First-principles data

Mn2Pb3Se2Te3 (R3m) was studied in hybrid DFT (HSE06) (remark: not the ground state), where its largest spin moment on one atom equals 4.726 μB.
Within r²SCAN+rVV10, CaMgVI6 (P312) is found to have a largest spin moment on one atom of 2.654 μB.
Within MS-PBEl, Ce3GaN (Pm-3m) is found to have a largest spin moment on one atom of 0.663 μB.
Within r²SCAN+rVV10, CoO3Ta (R-3) (on the lattice of CoVO3) is found to have a largest spin moment on one atom of 1.919 μB.
F6LiOs (R-3) was studied in DFT (r2SCAN), where its largest spin moment on one atom equals 1.676 μB.
Within r²SCAN+rVV10, B2 CoSc is found to have a largest spin moment on one atom of 1.045 μB.
FeGa2Te4 (P-42m) (-1.2% uniaxial strain along [001]) was studied in hybrid DFT (HSE06) (remark: not the ground state), where its largest spin moment on one atom equals 3.607 μB, its energy relative to the unstrained cell equals 0.530 meV/atom and its uniaxial stress, positive in tension equals -0.435 GPa.
Within PBEsol+U, AuCoNa2O4 (Pm) is found to have a largest spin moment on one atom of 1.730 μB.
Within WC, Ca2LaO6Ru (P-1) (remark: not the ground state) is found to have a largest spin moment on one atom of 1.907 μB.
Within hybrid DFT (HSE06), CdMnS2 (Pmm2) (remark: not the ground state) is found to have a largest spin moment on one atom of 4.536 μB.
xenotime-type AsGdO4 was studied in SOGGA, where its largest spin moment on one atom equals 6.793 μB.
Within r²SCAN+rVV10, Mg3RhSc4 (P4/mmm) (remark: doubtful) is found to have a largest spin moment on one atom of 0.244 μB.
AsBaMn2N (I4mm) was studied in M06-SX, where its largest spin moment on one atom equals 3.728 μB.
Within SCAN+rVV10, F6FeFr (R-3) is found to have a largest spin moment on one atom of 2.374 μB.
Br5Cs2MoO (I4mm) (+3% biaxial strain in the (001) plane, other dimensions held) was studied in hybrid DFT (HSE06), where its largest spin moment on one atom equals 0.482 μB, its energy relative to the unstrained cell equals 3.124 meV/atom and its mean in-plane stress, positive in tension equals 0.427 GPa.
Within DFT (r2SCAN), NiO3Si (R-3) (-2.25% uniaxial strain along [0001], other dimensions held) is found to have a largest spin moment on one atom of 1.675 μB, an energy relative to the unstrained cell of 5.607 meV/atom and a uniaxial stress, positive in tension of -9.316 GPa.
BiNi2O7P (Cm) (on the lattice of Ni2VPO7) was studied in r²SCAN+rVV10, where its largest spin moment on one atom equals 1.674 μB.
Ba2MnO6Te (Fm-3m) (-1.5% biaxial strain in the (001) plane) was studied in PBE0 (remark: not the ground state), where its largest spin moment on one atom equals 4.394 μB, its energy relative to the unstrained cell equals 4.059 meV/atom and its mean in-plane stress, positive in tension equals -3.236 GPa. In the lab, unstrained Ba2MnO6Te (Fm-3m) shows an ordered moment of 4.34 μB (for Mn, 2.1 K, neutron powder diffraction).
Within optB88-vdW+U, CuIO6Sr (P312) (+1.5% uniaxial strain along [1-100]) is found to have a largest spin moment on one atom of 0.895 μB.
HfS3Se3V2 (P3m1) was studied in HSE06+D3(BJ), where its largest spin moment on one atom equals 1.249 μB.
Mn3O8V2 (P-1) (on the lattice of Zn3V2O8) was studied in DFT (r2SCAN), where its largest spin moment on one atom equals 4.144 μB. As measured, unstrained Mn3O8V2 (Cmce) has an ordered moment of 4 μB (for Mn, 3.04 K, neutron powder diffraction).
Within OFR2, Cu3O8V2 (P-1) is found to have a largest spin moment on one atom of 0.608 μB.
Within DFT (r2SCAN), Cl3RbV (P63/mmc) (remark: not the ground state) is found to have a largest spin moment on one atom of 2.611 μB. When it is measured, the ordered moment is 2.3 μB (for V, extrapolated to 0 K).
Within DFT (r2SCAN), MnHfCl6 (R-3) (remark: doubtful: two programs disagree under PBEsol) is found to have a largest spin moment on one atom of 4.567 μB.